First-principles data

With PBE, we obtain for Y2CaSe4 (space group Fd-3m) (remark: doubtful: it includes the strain energy of another functional's geometry) an energy of formation of -1.90 eV/atom. Calculations on orthorhombic MgZn$_2$S$_3$ (space group #44) with PBEsol yield a static permittivity of 8.2. With PET-OMat-S (machine-learned potential), we obtain for rhombohedral Na$_5$Cl$_4$Br (space group #166) (under biaxial strain of -2.25% in the (0001) plane) a volume of 23.3 Å³/atom. With SevenNet-0 (machine-learned potential), we obtain for trigonal K$_2$CoNiO$_4$ (space group #164) a volume of 12.4 Å³/atom. Calculations on rhombohedral Li$_2$ZrWO$_6$ (space group #146) with PBEsol yield a hole mass (harmonic mean over directions) of 2.215 m_e. Calculations on an atomically thin sheet of C with r²SCAN (remark: doubtful) yield a work function of 4.27 eV. Calculations on orthorhombic NbO$_2$ (space group #61) (under biaxial strain of +2% in the (001) plane) with PBE yield a longest distance from O to its first shell of neighbours of 2.224 Å and a strain normal to the (001) plane of -1.463 %. With r²SCAN, we obtain for trigonal InGaN$_2$ (space group #156) (remark: doubtful: it includes the strain energy of another functional's geometry) an energy of formation of -0.28 eV/atom. With PBEsol, we obtain for cubic CsInMoS$_4$ (space group #216) a volume of 53.4 Å³/atom. Calculations on HgZn3S4 (space group P3m1) with Stillinger-Weber (force field) yield a lowest optical phonon at the zone centre (negative if imaginary) of 45.34 cm⁻¹. With PBEsol, we obtain for layered alpha-LiAlO$_2$ (+1.5% (0001) biaxial strain, out-of-plane dimension fixed) (remark: without LO-TO splitting) a top optical phonon of 695 cm-1. With r²SCAN, we obtain for an atomically thin sheet of SnCdO$_2$ (remark: doubtful) an electron affinity of 3.71 eV. With PBEsol, we obtain for orthorhombic Ba$_3$ZrTi$_2$O$_9$ (space group #25) (uniaxial [010] strain of -1.6%) a mean electron mass of 0.73 m_e. With revPBE, we obtain for monoclinic Ni$_3$Cu$_3$Sn$_2$ (space group #6) (9 GPa) a density of states within about 0.2 eV of the Fermi level of 0.480 states/eV per atom. With B3LYP, we obtain for hieratite (K$_2$SiF$_6$) a calculated band gap of 9.57 eV. Experiment gives it an optical gap of 9.6 eV (powder, 7.3 K, exciton peak in synchrotron VUV luminescence excitation spectrum). With PBEsol, we obtain for monoclinic KLaSiS$_4$ (space group #11) a volume of 25.1 Å³/atom. Calculations on monoclinic ScGaO$_3$ (space group #12) (same cell size and shape as LuGaO$_3$) with PBEsol (remark: doubtful) yield a calculated smallest direct gap of 2.893 eV. Calculations on Sc2Ti2O7 (space group C2/m) (+1.5% uniaxial strain along [100]) with PBEsol yield an energy relative to the unstrained cell of 1.540 meV/atom and a uniaxial stress, positive in tension of 2.584 GPa. Calculations on Ba4Nb2O9 (space group P-3m1) with r²SCAN (remark: doubtful) yield a mean electron mass of 0.77 m_e. Calculations on K2PbSnBr6 (space group P4/mmm) with PET-OMAD-S (machine-learned potential) yield a volume of 38.9 Å³/atom. Calculations on cubic Ba$_4$HfZr$_3$O$_{12}$ (space group #229) (under biaxial strain of +2% in the (001) plane) with LDA yield a volume of 14.8 Å³/atom. With PET-MAD-S 1.6 (machine-learned potential), we obtain for cubic V$_2$GaO$_4$ (space group #227) (+2% (110) biaxial strain, out-of-plane dimension fixed) an energy relative to the unstrained cell of 11.78 meV/atom and a mean in-plane stress, positive in tension of 9.065 GPa. With LDA, we obtain for monoclinic Ag$_2$GaAlO$_4$ (space group #12) (remark: doubtful: it includes the strain energy of another functional's geometry) an energy of formation of -1.76 eV/atom. Calculations on MgMn4S6 (space group R-3) with PBEsol yield a net moment of 0.03 μB/atom.